Simulation summary

Crystal, Symmetry, System, expt., Method, Volume [Å³ per atom]
LiYCu2As2, P-3m1, no spin, -, DFT-r2SCAN, 16.4
LaLiGeSe4, P2_1, -, -, DFT-PBEsol, 27.3
CuTiCsAs2, I-4m2, -, -, DFT-PBE, 26.2
AlNaCs2Sb2, Ibam, -, -, DFT-r2SCAN, 37.5
α-titanium nitride bromide, -, -, volume = 18.26 Å³/atom (diffraction), r2SCAN+rVV10, 18.2
SiC, P63/mmc, -, "SiC (27-layer polytype, R3m): volume = 10.34 Å³/atom (diffraction)", r2SCAN+rVV10, 14.8
Cu3TaTiAs4, P-43m, -, -, DFT-r2SCAN, 20.1
Sr(BrO3)2·H2O, C2/c, -, -, DFT-r2SCAN, 13.2
InLuRb2F6, Fm-3m, -, -, r2SCAN+rVV10, 20.2
TcBa2NaH6, Fm-3m, -, -, DFT-PBEsol, 13.2
disodium oxide, Fm-3m, -, volume = 14.25 Å³/atom (diffraction), DFT-r2SCAN, 13.7
calcium hafnate, Cmcm, -, -, DFT-PBE, 12.8
Ca4Bi2Te3Br2, P-3m1, -, -, optB86b-vdW, 33.7
BiPb2In, R-3m, -, -, DFT-r2SCAN, 30.2
antimony telluroiodide, P3m1, -, SbTeI (C2/m): volume = 34.63 Å³/atom (diffraction), r2SCAN+rVV10, 36.4
Ag2ThAs2, P-3m1, -, -, DFT-HSE06, 22.8
Ba4GeTe2, Cc, -, -, DFT-r2SCAN, 40.1
InLi2BTe4, I-4, -, -, DFT-r2SCAN, 28.5
TiSrGe3, P6_3/mmc, -, -, DFT-r2SCAN, 21.0
LiSiF5, C2/c, -, -, r2SCAN+rVV10, 10.4
SnAg3, P6_3/mmc, -, SnAg3 (Pmmn): volume = 18.49 Å³/atom (diffraction), DFT-r2SCAN, 18.9
monoclinic lithium indium chloride, C2/m, -, -, r2SCAN+rVV10, 20.4
HgLi2GeTe4, I-4, -, -, DFT-HSE06, 31.6
HgBiCsSe3, Cmcm, -, -, r2SCAN+rVV10, 31.8
In2O2(C4O4), C2/m, -, -, r2SCAN+rVV10, 12.1
KCo2P2, I4/mmm, -, -, r2SCAN+rVV10, 17.2
PtNiGe, P4/nmm, -, -, DFT-r2SCAN, 13.6
lithium aluminium hydride, Cmmm, -, LiAlH4 (P21/c): volume = 11.47 Å³/atom (diffraction), r2SCAN+rVV10, 8.5
HgBiAgI6, R3, -, -, r2SCAN+rVV10, 37.1
GaPdO2, R-3m, -, -, r2SCAN+rVV10, 11.2
MgSr2P2, Ibam, -, -, r2SCAN+rVV10, 26.3
TlSbP2Se6, P2_1, -, -, r2SCAN+rVV10, 27.0